With SOGGA11, we obtain for Ti<sub>6</sub>In<sub>6</sub>PN<sub>2</sub> (C2/m) (remark: doubtful: it includes the strain energy of another functional's geometry) a Ti<sub>2</sub>In<sub>2</sub>N–Ti<sub>2</sub>In<sub>2</sub>P mixing energy (R-3m endmembers as reference) of 22.13 meV/atom.

With PBEsol, we obtain for Ca-site Ta in orthorhombic calcium zirconate (1/8 substitution) a total spin moment m<sub>s</sub> of the cell of 1 μB and a max. atomic spin moment m<sub>s</sub> of 0.298 μB.

With HSEsol, we obtain for a (111) film of Mn<sub>3</sub>Rh (~8 Å thick, outermost Mn replaced by Ir) a work function Φ of 5.30 eV.

With HSE06, we obtain for Rh<sub>4</sub>Ni (I4/m) a calculated E<sub>g</sub> of 0.00 eV.

With GAM, we obtain for a (11-20)-oriented BaZnSn surface (P6<sub>3</sub>/mmc) (9.3-Å-thick slab) (remark: doubtful: it includes the strain energy of another functional's geometry) a surface energy per unit area of 0.49 J m-2.

With PBEsol, we obtain for Mo<sub>2</sub>CrRuN<sub>4</sub> (P-3m1) a cell volume per atom of 9.3 Å3/atom.

With PET-OMAD-S (machine-learned potential), we obtain for neutral Nb on the Ta site in TaNb<sub>2</sub>W<sub>3</sub>C<sub>3</sub> (P3m1) (36 atoms per supercell, pure elements as reference) a defect formation energy of 0.13 eV.

With r2SCAN, we obtain for a (010)-oriented AuGaSe<sub>2</sub> surface (Pna2<sub>1</sub>) (4.3-Å-thick slab) a surface energy per unit area of -0.01 J m-2.

With TASK, we obtain for a (311)-oriented molybdenum dioxide surface (Fm-3m) (8.9-Å-thick slab) a max. atomic spin moment m<sub>s</sub> of 1.988 μB.

Calculations on sodalite-type tetracalcium trialuminate with HISS yield a calculated widest gap in the density of states around E<sub>F</sub> of 6.401 eV and a calculated gap between the highest occupied and lowest unoccupied levels of 6.401 eV.

Calculations on the (110) surface of TaNiAl2 (P4/mmm) (6.0 Å film) with HSE06 yield a work function Φ of 4.59 eV.

With mBEEF, we obtain for a (100)-oriented TlFeS<sub>2</sub> surface (C2/m) (5.0-Å-thick slab) a DOS near E<sub>F</sub> (about ±0.2 eV) of 0.276 states/eV per atom, a DOS spin polarization near E<sub>F</sub> of 98.30 % and a max. atomic spin moment m<sub>s</sub> of 2.603 μB.

Calculations on Ga substituting for Si (next to 2 Si) in Y3Si4 (Cmcm) (1 in 16) with PBEsol yield a DOS near E<sub>F</sub> (about ±0.4 eV) of 0.426 states/eV per atom.

With RS-DDH, we obtain for neutral As on the Al site (site 2 of 3) in ordered In<sub>0.375</sub>Ga<sub>0.25</sub>Al<sub>0.375</sub>As (Cm) (periodic cell with 48 atoms) a calculated widest gap in the density of states around E<sub>F</sub> of 0.921 eV and a calculated gap between the highest occupied and lowest unoccupied levels of 0.921 eV.

Calculations on a neutral Sn-site vacancy in BaAu<sub>2</sub>SnSb (I-4m2) (periodic cell with 25 atoms) with r2SCAN yield a mean radial displacement of the defect's first coordination shell (positive outward) of 0.161 angstrom and a largest displacement magnitude among host-lattice atoms of 0.172 angstrom.

Calculations on P-site Se in Zn<sub>2</sub>PN<sub>3</sub> (Cmc2<sub>1</sub>) (1/6 substitution) with GW (G0W0 from HSE06) yield a calculated widest gap in the density of states around E<sub>F</sub> of 2.050 eV and a calculated gap between the highest occupied and lowest unoccupied levels of 2.050 eV. In experiments on undoped Zn2PN3 (Cmc21), the band gap is 3.7 eV (powder, diffuse reflectance).

With PBEsol, we obtain for the (101) surface of Mg2Rh2Zn (P4/mbm) (13.2 Å film) a surface energy per unit area of 1.72 J m-2.

Calculations on Sn-site Sb in TlSn<sub>2</sub>Br<sub>5</sub> (Fmmm) (1/8 substitution) with HSE06 yield a calculated widest gap in the density of states around E<sub>F</sub> of 2.084 eV and a calculated gap between the highest occupied and lowest unoccupied levels of 0.000 eV.

Calculations on a neutral Ag vacancy (site 4 of 4) in Ag4Al3 (P1) (28-atom cell) with HSE06 yield a DOS near E<sub>F</sub> (about ±0.4 eV) of 0.268 states/eV per atom.

With SG4, we obtain for a (101)-oriented Nb<sub>5</sub>Cu surface (P4/mmm) (12.4-Å-thick slab) (remark: doubtful: it includes the strain energy of another functional's geometry) a surface energy per unit area of 2.70 J m-2.

With r2SCAN, we obtain for ordered ScTi<sub>3</sub>As<sub>0.5</sub>P<sub>1.5</sub> (Amm2) an average distance from P to its 9 nearest neighbors of 2.646 angstrom.

Calculations on Al2Ga2TeSeS2 (Cm) with PBE0 (remark: doubtful: it includes the strain energy of another functional's geometry) yield a Ga<sub>4</sub>TeSeS<sub>2</sub>–Al<sub>4</sub>TeSeS<sub>2</sub> mixing energy (Cm endmembers as reference) of -11.48 meV/atom.

Calculations on a neutral Zn vacancy in Pd6ZnBi (P4/mmm) (32-atom cell, from the pure elements) with r2SCAN yield a defect formation energy of 2.73 eV.

With PBEsol, we obtain for a (11-20)-oriented HgSnS surface (P3m1) (5.9-Å-thick slab) (remark: doubtful: the reference from which the result counts may be unsound) a surface energy per unit area of 0.22 J m-2.

Calculations on P-site Rh in CuPN<sub>2</sub> (I-42d) (25% Rh doping) with DSH yield a calculated gap between the highest occupied and lowest unoccupied levels of 1.601 eV.

With N12, we obtain for TaNi<sub>9</sub>Sb<sub>2</sub> (P4/mmm) a DOS near E<sub>F</sub> (about ±0.4 eV) of 0.641 states/eV per atom.

With PBEsol, we obtain for a (010)-oriented Rh<sub>2</sub>B surface (Pnma) (3.8-Å-thick slab) a surface energy per unit area of 2.15 J m-2.

With PBEsol, we obtain for TaPd<sub>2</sub> (Immm) a DOS near E<sub>F</sub> (about ±0.4 eV) of 0.583 states/eV per atom.

With PET-OMat-S (machine-learned potential), we obtain for Co-site Mn in Ta<sub>2</sub>CoSi<sub>2</sub> (C2/m) (1/6 substitution) a substitutional energy of 0.42 eV.

Calculations on a (110)-oriented Sc<sub>5</sub>PdNi<sub>4</sub> surface (P4/mmm) (4.5-Å-thick slab) with r2SCAN yield a nearest-neighbor distance averaged over all atoms of 2.494 angstrom, a distance between the top and bottom atomic planes of the slab of 2.392 angstrom and a minimum nearest-neighbour distance of 2.461 angstrom.

With HSE06, we obtain for a (100)-oriented ordered In<sub>0.6</sub>Al<sub>0.4</sub>P surface (C2) (4.5-Å-thick slab) an ionization energy of 6.00 eV.

With r2SCAN, we obtain for a neutral interstitial Cu atom in CaCoS<sub>2</sub>O<sub>8</sub> (C2/m) (periodic cell with 36 atoms) a largest displacement magnitude among host-lattice atoms of 0.361 angstrom.